DFT results

Experimentally, Ge2 Sb2 Se1 Te4 (alloy, R-3m) has a band gap of 0.59 eV (film, FTIR reflectance and ellipsometry). We ran HSE06 on Ge2 Sb2 Se1 Te4 (010) [Cm, #8] (slab thickness = 11.8 Å) and found that its calculated smallest direct gap is 1.208 eV.
When Al2 As6 Ga3 In1 [C2, #5] is calculated with HSE06, the calculated smallest direct gap is 1.586 eV.
We ran HSE06 on Hf1 N2 Zn1 (112̄0) [P3m1, #156] (slab thickness = 8.1 Å) and found that its calculated smallest direct gap is 3.038 eV.
We ran MS1 on Mg2 S1 Te1 (110) [I4̄2d, #122] (slab thickness = 10.7 Å) and found that its calculated smallest direct gap is 3.212 eV.
Measurements on bulk CdO (Fm-3m) find a smallest direct gap of 2.2 eV. When wurtzite CdO (112̄0) [P6₃mc, #186] (slab thickness = 14.5 Å) is calculated with HSE06, the calculated smallest direct gap is 1.476 eV.
When Cu1 S1 Te1 Y1 [P2₁/c, #14] is calculated with PBEsol, the calculated smallest direct gap is 0.503 eV.
We ran HISS on N2 W1 (101̄1) [P6₄22, #181] (slab thickness = 7.9 Å) and found that its calculated smallest direct gap is 1.651 eV.
We ran MS-PBEl on I1 O1 Rb3 (112̄0) [P6₃/mmc, #194] (slab thickness = 15.4 Å) and found that its calculated smallest direct gap is 0.745 eV.
Experiment gives GeO2 (rutile, P42/mnm) a band gap of 4.68 eV (10 K, optical absorption). We ran HISS on GeO2 [C2/m] and found that its calculated smallest direct gap is 5.660 eV.
We ran HSE12 on B2 C2 Ca1 (100) [I4/mcm, #140] (slab thickness = 5.3 Å) and found that its calculated smallest direct gap is 3.024 eV.
We ran HSE06+D3(BJ) on a free-standing 2D crystal of Sb1 Sc1 Se2 Te1 [Cm, #8] (2 monolayers) and found that its calculated smallest direct gap is 0.858 eV.
When I2 In1 (001) [Pnna, #52] (slab thickness = 16.6 Å) is calculated with HSE06, the calculated smallest direct gap is 2.910 eV.
We ran vdW-DF-cx on H6 Pt1 Sr2 (110) [Cmce, #64] (slab thickness = 10.2 Å) and found that its calculated smallest direct gap is 2.059 eV.
We ran HSE06 on F6 Sr1 Zn2 (112̄0) [P3̄1m, #162] (slab thickness = 5.3 Å) and found that its calculated smallest direct gap is 6.966 eV.
We ran HSE06 on the (010) surface of In3SbS6 [P21/m] (5.8 Å film) and found that its calculated smallest direct gap is 1.555 eV.
We ran HSE06@PBE on H1 Na1 [Fm3̄m, #225] and found that its calculated smallest direct gap is 5.831 eV.
We ran HISS on B1 K3 P2 [C2/c, #15] and found that its calculated smallest direct gap is 2.858 eV.
When Al2 As5 Ga1 In2 [Imm2, #44] is calculated with r2SCAN, the calculated smallest direct gap is 1.042 eV.
We ran TASK on the (010) surface of CsK2Br3 [Immm] (10.3 Å film) (remark: doubtful) and found that its calculated smallest direct gap is 6.163 eV.
We ran HSE12s+SOC on Br6 Hg2 Na1 Rb1 [R3̄, #148] and found that its calculated smallest direct gap is 3.298 eV.
We ran HSE06+D3(BJ) on Ga2TeS [P63mc] and found that its calculated smallest direct gap is 1.466 eV.
We ran HISS on the (010) surface of Ag2SnTe3 [Fdd2] (6.8 Å film) (remark: doubtful: the gap is so narrow that the bands may be crossed or inverted) and found that its calculated smallest direct gap is 0.787 eV.
We ran HSE06 on F8 Si1 Zn2 [C2/m, #12] and found that its calculated smallest direct gap is 7.646 eV.
When Pb3 Se1 Te2 (001) [Immm, #71] (slab thickness = 13.4 Å) is calculated with r2SCAN, the calculated smallest direct gap is 0.803 eV.